Calculated properties

formula, symmetry, system, expt., functional, remark, calculated band-gap energy [eV]
ordered Sc0.5Ga0.5N, P-3m1, -, -, evGW@r2SCAN, -, 1.71
SbNSe, P21/c, -, -, HSE06+D3(BJ), doubtful: the cell isn't fully relaxed, 1.63
RuRh, P4/nmm, -, -, HSEsol, -, 0.00
ordered Mg0.5Hg0.5O, R-3m, under 8 GPa pressure, -, GW (G0W0@PBE), -, 2.66
MgHfRh4Zn2, P4/mmm, -, -, HSE06, -, 0.00
kotulskite (palladium monotelluride), -, "ε_[1-100] = -1.2%, uniaxial", "unstrained PdTe (NiAs type, P63/mmc): band gap 0 eV (a metal, no gap)", HSE06, -, 0.00
Ge2SnS2Se4, P3m1, -, -, HISS, -, 0.70
ordered In0.5Al0.5P, P-4m2, -, "In0.5Al0.5P (alloy, F-43m): smallest direct gap 2.69 eV (film, 5 K)", PBEsol, -, 1.33
Pb2VO4, I4/mmm, -, -, PBEsol+DMFT, -, 0.00
Na2ScSbTe4, P2/m, -, -, HSE06, -, 1.44
Pd3Cd, Pm-3m, -, -, HSE06, -, 0.00
HfW, P4/nmm, -, -, HSE06, -, 0.00